DFT results

Q: What does GW (G₀W₀@PBEsol) give for tetragonal Ba4Hf3O10 in No. 139?
A: The calculated widest gap near the Fermi level is 4.987 eV and the calculated gap between filled and empty levels is 4.987 eV.

Task: estimate the DD-RSH-CAM result for the point defect Zn_V in tetragonal lanthanum vanadate in No. 141 (sublattice concentration 1/6).
Answer: calculated widest gap near the Fermi level 2.903 eV, calculated gap between filled and empty levels 0.000 eV, net spin moment of the cell 3 μB and largest spin moment on one atom 0.704 μB
In experiments on undoped LaVO4 (monoclinic monazite, P21/c), the band gap is 3.4 eV (powder, 300 K, diffuse reflectance).

Task: estimate the DD-RSH-CAM result for ilmenite-type lithium niobate.
Answer: calculated widest gap near the Fermi level 7.071 eV and calculated gap between filled and empty levels 7.071 eV
As measured, LiNbO3 (R3c) has an optical gap of 3.68 eV (direct, stoichiometric composition).

Task: estimate the evGW@r2SCAN result for molybdenum trioxide-II.
Answer: calculated widest gap near the Fermi level 4.112 eV and calculated gap between filled and empty levels 4.112 eV
In experiments on MoO3 (orthorhombic alpha-MoO3, Pnma), the band gap is 3.2 eV.

Task: estimate the HISS result for the point defect Se_I in monoclinic BeZnI4 in No. 5 (sublattice concentration 1/24).
Answer: calculated widest gap near the Fermi level 2.271 eV, calculated gap between filled and empty levels 2.215 eV, net spin moment of the cell 1 μB and largest spin moment on one atom 0.459 μB

Task: estimate the GW (G₀W₀@r2SCAN) result for Bi substituting for Sb (site 1 of 5) in Ga5Al2As2Sb5 in P1 (1 in 10).
Answer: calculated widest gap near the Fermi level 0.789 eV and calculated gap between filled and empty levels 0.789 eV

Q: What does r2SCAN give for a neutral Mg vacancy in MgCd2ZnSe4 in P-42m (32-atom cell) (remark: doubtful: the moment doesn't fit the electron count, so bands are partly filled on this k-mesh)?
A: The calculated widest gap near the Fermi level is 1.594 eV and the calculated gap between filled and empty levels is 0.000 eV.

Task: estimate the HSE06 result for the point defect Vac_Cs[0] in monoclinic CsFe2S3 in No. 12 (periodic cell with 24 atoms) (remark: doubtful: the run may have ended in a false, metastable or unconverged electronic or spin state).
Answer: calculated widest gap near the Fermi level 2.126 eV, calculated gap between filled and empty levels 0.000 eV and net spin moment of the cell 0.000 μB

Task: estimate the HSE06 result for the point defect Sb_Se in monoclinic Ni3Se4O10Cl2 in No. 12 (sublattice concentration 1/8) (remark: not the ground state).
Answer: calculated widest gap near the Fermi level 2.644 eV, calculated gap between filled and empty levels 1.528 eV, net spin moment of the cell 11 μB and largest spin moment on one atom 1.747 μB

Task: estimate the r2SCAN+D3(BJ) result for the point defect Vac_Se[0] (site 2 of 8) in triclinic ZrSn4S2Se8 in No. 1 (periodic cell with 30 atoms).
Answer: calculated widest gap near the Fermi level 0.565 eV and calculated gap between filled and empty levels 0.565 eV

Q: What does TM give for Se substituting for O (site 3 of 4) in BaTeO4 in P21/c (1 in 32)?
A: The calculated widest gap near the Fermi level is 2.442 eV and the calculated gap between filled and empty levels is 2.442 eV.

Q: What does HSE06 give for rhombohedral Ga6AlAs6Sb in No. 160?
A: The calculated widest gap near the Fermi level is 0.520 eV and the calculated gap between filled and empty levels is 0.520 eV.

Q: What does HLE17 give for the point defect Vac_Se[0] (next to 4 Hg) in trigonal Cd3Hg3S4Se2 in No. 156 (periodic cell with 36 atoms) (remark: doubtful)?
A: The calculated widest gap near the Fermi level is 1.250 eV.

Task: estimate the HSE06 result for Sn substituting for Sb in chalcopyrite ZnGeSb2 in I-42d (1 in 16).
Answer: calculated widest gap near the Fermi level 0.291 eV and calculated gap between filled and empty levels 0.000 eV

Task: estimate the HSE06 result for the point defect Vac_Cs[0] in orthorhombic Cs2Li2ZrSe4 in No. 21 (periodic cell with 36 atoms).
Answer: calculated widest gap near the Fermi level 3.445 eV and calculated gap between filled and empty levels 0.000 eV

Task: estimate the PBE0 result for the point defect Si_Te in wurtzite magnesium telluride (sublattice concentration 1/18) (remark: doubtful: differences from other cells or methods may come from unequal k-meshes, smearings or other settings).
Answer: calculated widest gap near the Fermi level 1.613 eV and calculated gap between filled and empty levels 1.613 eV
When undoped MgTe (β, wurtzite, P63mc) is measured, the band gap is 3.49 eV (direct).

Task: estimate the PBEsol result for AgAlSnTe4 in I-4.
Answer: calculated widest gap near the Fermi level 0.346 eV and calculated gap between filled and empty levels 0.346 eV

Task: estimate the GW (G₀W₀@r2SCAN) result for the point defect Al_Ta in trigonal Ba3SrTa2O9 in No. 164 (sublattice concentration 1/4).
Answer: calculated widest gap near the Fermi level 2.747 eV and calculated gap between filled and empty levels 1.376 eV

Task: estimate the mTASK result for Ge substituting for S (site 1 of 8) in AsS2 in P21 (1 in 16).
Answer: calculated widest gap near the Fermi level 1.469 eV and calculated gap between filled and empty levels 1.469 eV

Q: What does EV93 give for the point defect Sn_Ga (site 1 of 2) in tetragonal Ga3Al4As7 in No. 119 (sublattice concentration 1/6)?
A: The calculated widest gap near the Fermi level is 1.338 eV and the calculated gap between filled and empty levels is 0.000 eV.

Q: What does HSE06 give for the point defect Te_Se in trigonal Pb5SnS5Se in No. 156 (sublattice concentration 1/4)?
A: The calculated widest gap near the Fermi level is 0.657 eV and the calculated gap between filled and empty levels is 0.657 eV.

Q: What does HSE06 give for the point defect As_Se (5-fold site) in tetragonal Ba2Se3 in No. 109 (sublattice concentration 1/18)?
A: The calculated widest gap near the Fermi level is 0.947 eV, the calculated gap between filled and empty levels is 0.947 eV, the net spin moment of the cell is 1 μB and the largest spin moment on one atom is 0.329 μB.

Q: What does DD-r2SCANH give for the point defect Vac_F[0] (site 4 of 4) in tetragonal KSb4F13 in No. 82 (periodic cell with 36 atoms)?
A: The calculated widest gap near the Fermi level is 4.657 eV, the calculated gap between filled and empty levels is 4.657 eV, the net spin moment of the cell is 1 μB and the largest spin moment on one atom is 0.161 μB.

Q: What does BEEF-vdW give for the point defect Sb_P in orthorhombic PNF2 in No. 36 (sublattice concentration 1/8)?
A: The calculated widest gap near the Fermi level is 2.998 eV and the calculated gap between filled and empty levels is 2.998 eV.

Q: What does sX-LDA give for epsilon-iron monosilicide in No. 198?
A: The calculated widest gap near the Fermi level is 2.126 eV and the calculated gap between filled and empty levels is 2.126 eV.
In the lab, it shows a band gap of 0.06 eV (cubic, approximate, below 100 K; gap closes at higher temperature).

Task: estimate the HSE06 result for the point defect Ag_Mg in cubic magnesium peroxide (sublattice concentration 1/16).
Answer: calculated widest gap near the Fermi level 3.587 eV, calculated gap between filled and empty levels 1.309 eV, net spin moment of the cell 1 μB and largest spin moment on one atom 0.478 μB
Measurements on MgO2 (Pa-3) find an optical gap of 4.41 eV (nanostructure, UV-Vis absorption).

Q: What does HSE06 give for the point defect Ru_Ir in rhombohedral RbIrTe2 in No. 166 (sublattice concentration 1/7) (remark: doubtful)?
A: The calculated widest gap near the Fermi level is 0.851 eV.

Q: What does GFN1-xTB (tight binding) give for a neutral Se vacancy (site 3 of 3) in WMoSSe3 in P-6m2 (36-atom cell) (remark: doubtful: it relaxed to a cell whose proportions differ from the given one's by over 8%)?
A: The calculated widest gap near the Fermi level is 0.554 eV and the calculated gap between filled and empty levels is 0.554 eV.

Q: What does HISS give for the point defect Al_Ga in cubic In6Ga2PtO8 in No. 225 (sublattice concentration 1/4)?
A: The calculated widest gap near the Fermi level is 2.210 eV and the calculated gap between filled and empty levels is 2.210 eV.

Q: What does HSE06 give for the point defect Vac_As[0] in monoclinic Ga2Al2P3As in No. 6 (periodic cell with 32 atoms)?
A: The calculated widest gap near the Fermi level is 0.882 eV, the calculated gap between filled and empty levels is 0.243 eV, the net spin moment of the cell is 0.999 μB and the largest spin moment on one atom is 0.169 μB.

Task: estimate the GW (G₀W₀@r2SCAN) result for Ba3SiO5 in I4/mcm.
Answer: calculated widest gap near the Fermi level 5.100 eV and calculated gap between filled and empty levels 5.100 eV

Task: estimate the revM06 result for orthorhombic SnGe7Se7Te in No. 25 (remark: doubtful).
Answer: calculated widest gap near the Fermi level 1.322 eV and calculated gap between filled and empty levels 1.322 eV